How well do first-principles methods describe La2GeS5 (P21/c)?

Volume
- calculated, r2SCAN+rVV10: 25.59 Å³/atom
- calculated, r2SCAN meta-GGA: 24.02 Å³/atom
- experiment: 23.47 Å³/atom (diffraction)

Density
- calculated, r2SCAN meta-GGA: 4.41 g/cm³
- calculated, r2SCAN+rVV10: 4.14 g/cm³
- experiment: 4.55 g/cm³ (monoclinic, calculated from X-ray cell)
- experiment: 4.45 g/cm³ (monoclinic)